1. Al4PAs3 [R3m]: GGA-PBEsol volume 22.3 Å³/atom
2. C5GeSi6 [Cm]: GGA-PBE lattice constant a 14.23 Å, lattice constant b 3.172 Å, lattice constant c 6.536 Å, density 3.483 g/cm³, mean distance to the nearest neighbour 1.943 Å, β of the conventional cell 103.3 °
3. Pb3S2Te [I4/mmm]: DFT-LDA volume 27.6 Å³/atom
4. α-GeTe, at a pressure of 4.5 GPa: PBEsol0 (remark: doubtful: the k-points may have missed a band edge, or a crossing of bands) calculated band gap 1.07 eV [expt.: GeTe (R3m) at ambient pressure: optical gap 0.8 eV (crystalline, approximate absorption edge, probably Burstein-shifted above the true gap)]
5. hexagonal GaS, biaxially strained by +1% in the (0001) plane: PBE+D3(BJ) volume 22.1 Å³/atom [expt.: unstrained GaS (P63/mmc): volume 21.57 Å³/atom (diffraction)]
6. AlSb: SCAN volume 29.4 Å³/atom [expt.: volume 28.86 Å³/atom (diffraction)]
7. AsBeLi [P4/nmm], uniaxially strained by +2% along [100], zero transverse strain: WC hole mass (harmonic mean over directions) 0.285 m_e, energy relative to the unstrained cell 2.603 meV/atom, uniaxial stress, positive in tension 2.698 GPa
8. Cu2S [P43212], uniaxial strain ∥ [110]: -1%: PET-OMat-S (machine-learned potential) lowest optical phonon at the zone centre (negative if imaginary) 47.57 cm⁻¹
9. AgPb [Pm-3m]: GGA-PBEsol volume 22.9 Å³/atom
10. O3PdSr2 [Immm], uniaxial strain ∥ [001]: +1%: r²SCAN energy relative to the unstrained cell 1.005 meV/atom, uniaxial stress, positive in tension 2.244 GPa
11. AsHgNa [P4/nmm]: PBE+D3(BJ) (remark: without LO-TO splitting) highest zone-center phonon 183 cm-1
12. Pd, at a pressure of 5 GPa: revPBE calculated band gap 0.00 eV [expt.: Pd (Fm-3m) at ambient pressure: band gap 0 eV (a metal, no gap)]
13. CdPbSeTe [R3m], biaxially strained by -1.5% in the (0001) plane: HSE calculated smallest direct gap 1.290 eV
14. AlB2-type B2Sc, uniaxial strain ∥ [1-100]: -1.5%: GGA-PBE density of states within about 0.2 eV of the Fermi level 0.305 states/eV per atom, mean Fermi velocity 6.053 10⁵ m/s, energy relative to the unstrained cell 3.651 meV/atom, uniaxial stress, positive in tension -7.713 GPa
15. LaOs3Si2 [P6/mmm], uniaxial strain ∥ [11-20]: +1%: GGA-PBEsol uniaxial stress, positive in tension 1.495 GPa
16. Ni2Pt [I4/mmm], uniaxial strain ∥ [110]: +1.6%: GGA-PBE density of states within about 0.2 eV of the Fermi level 1.564 states/eV per atom, mean Fermi velocity 2.831 10⁵ m/s, spin polarisation near the Fermi level -69.27 %, largest spin moment on one atom 0.708 μB, energy relative to the unstrained cell 1.598 meV/atom, uniaxial stress, positive in tension 2.798 GPa
17. InO3Sc [R32]: GGA-PBEsol lattice constant a 5.397 Å, lattice constant c 14.45 Å, density 5.680 g/cm³, mean distance to the nearest neighbour 2.093 Å, shortest distance from Sc to its first shell of neighbours 2.067 Å, longest distance from Sc to its first shell of neighbours 2.182 Å
18. ordered SnGe1.5Si0.5N4 [C2], under biaxial strain of +3.6% in the (001) plane, other dimensions fixed: GGA-PBE (remark: doubtful) hole mass (harmonic mean over directions) 1.705 m_e
19. ordered NaAgSe0.5Te0.5 [P4mm]: revPBE (remark: doubtful: it includes the strain energy of another functional's geometry) formation energy -0.51 eV/atom
20. MnFe5 [P-3m1], +1.5% biaxial strain in the (0001) plane, other dimensions held: GGA-PBEsol density of states within about 0.2 eV of the Fermi level 1.078 states/eV per atom, spin polarisation near the Fermi level 46.19 %, largest spin moment on one atom 2.144 μB, mean in-plane stress, positive in tension 7.972 GPa
21. ordered W0.8Mo0.2N [P-6m2], biaxially strained by +1.6% in the (0001) plane: PET-MAD-S 1.6 (machine-learned potential) energy relative to the unstrained cell 7.992 meV/atom, mean in-plane stress, positive in tension 7.648 GPa
22. Ruddlesden-Popper O4Sr2Ti [I4/mmm]: revPBE calculated smallest direct gap 2.196 eV
23. CaMoO3 [Pm-3m], at a pressure of 20 GPa: r²SCAN lattice constant a 3.823 Å, density 5.468 g/cm³, mean distance to the nearest neighbour 2.070 Å, mean distance from the Ca site to its 12 nearest neighbours 2.703 Å [expt.: CaMoO3 (perovskite type, Pnma) at ambient pressure: density 5.171 g/cm³ (X-ray cell volume)]
24. ordered Cd0.5Zn0.5Te [P3m1]: bond-order (force field) bulk modulus 45 GPa